DFT results

- YSc3Hf4Ag4 (space group Cm): AM05 N(E) within ~0.4 eV of EF 0.890 states/eV per atom
- Sn4S7Se (space group R3m): r2SCAN meta-GGA ΔEf -0.50 eV per atom
- rhombohedral Mo2GeSn (space group No. 166): TM N(E) within ~0.2 eV of EF 0.821 states/eV per atom
- cubic VKBr6 (space group No. 216): DFT (PBEsol) compression modulus 11 GPa
- tetragonal MgGeP2 (space group No. 122), applied [100]–[001] shear of +2.25%: MS1 computed lowest direct bandgap 1.951 eV [observed: unstrained MgGeP2 (sphalerite, F-43m): band gap = 2.0 eV]
- monoclinic C2BiO3 (space group No. 12), -2.4% (100) biaxial strain: DFT-LDA computed VBM–CBM gap 2.06 eV
- rhombohedral Ag2Mo (space group No. 166): PET-MAD-S 1.6 (machine-learned potential) mean atomic volume 16.6 A^3/atom
- rhombohedral Li2CsAs (space group No. 166): GW (G0W0 from r2SCAN) computed VBM–CBM gap 1.57 eV
- Ru2PdPtO8 (space group Immm): PET-OMat-S (machine-learned potential) (remark: without LO-TO splitting) top zone-centre optical mode 689 cm⁻¹
- tetragonal ZrTe (space group No. 109): SOGGA11 mean atomic volume 24.3 A^3/atom [observed: ZrTe (P-6m2): volume = 23.68 Å³/atom (diffraction)]
- monoclinic MoAs2 (space group No. 12): DFT-LDA N(E) within ~0.2 eV of EF 0.376 states/eV per atom
- monoclinic AuLiP2 (space group No. 8): MACE-MPA-0 (machine-learned potential) polycrystalline shear modulus in the Voigt-Reuss-Hill approximation 10.58 GPa, polycrystalline Young's modulus (Hill) 29.13 GPa, Poisson's ratio (Voigt–Reuss–Hill average) 0.377, polycrystalline longitudinal elastic wave velocity vl 3.105 km s⁻¹, shear sound speed (polycrystalline) 1.381 km s⁻¹, ΘD (elastic) 171.2 K
- orthorhombic NbTaN2 (space group No. 25): DFT (PBEsol) mean atomic volume 10.6 A^3/atom
- orthorhombic Y2BaO4 (space group No. 63): GW (G0W0 from r2SCAN) computed lowest direct bandgap 4.602 eV
- rhombohedral Ga6AlP3Bi4 (space group No. 160): DFT-LDA (remark: doubtful: it includes the strain energy of another functional's geometry) ΔEf -0.05 eV per atom
- rhombohedral Zn2Hg3S4Te (space group No. 160), same cell size and shape as Cd3Zn2S4Te: DFT (PBEsol) (remark: without LO-TO splitting) top zone-centre optical mode 330 cm⁻¹